DFT results

In experiments on Ni0.5Pt0.5 (alloy, Fm-3m), the ordered moment is 0.28 μB (for Ni, magnetic diffuse neutron scattering). Within LDA, NiPt [R-3m] is found to have a N(E) within ~0.2 eV of EF of 1.707 states/eV per atom, a mean magnitude of the group velocity on the Fermi surface of 2.852 10⁵ m/s, a spin polarisation near the Fermi level of -55.22 % and a maximum local spin moment of 0.721 Bohr magnetons.
AuCu4Sc [F-43m] was studied in WC, where its N(E) within ~0.2 eV of EF equals 0.597 states/eV per atom.
Within GGA-PBEsol, As3Ga3InN [Pm] is found to have a N(E) within ~0.2 eV of EF of 0.062 states/eV per atom, a GH of 40.91 GPa, a polycrystalline Young's modulus (Hill) of 104.2 GPa, a ν_VRH of 0.274, an empirically predicted hardness HV of 6.177 GPa and a longitudinal sound speed in the polycrystalline material of 4.798 km/s.
Within r2SCAN+D3(BJ)+SOC, hexagonal niobium diboride is found to have a N(E) within ~0.2 eV of EF of 0.324 states/eV per atom and a mean magnitude of the group velocity on the Fermi surface of 8.660 10⁵ m/s.